Formula & System & Theory & Conduction band minimum below the vacuum level [eV] & experimental value \\
\hline
cubic aluminum monophosphide(110) & t$_{film}$ = 7.8 Å & r2SCAN & 4.27 & - \\
indium monophosphide(110) & t$_{film}$ = 6.2 Å & PBEsol & 4.70 & electron affinity = 4.4 eV ((110) face, derived from the photoelectric threshold) \\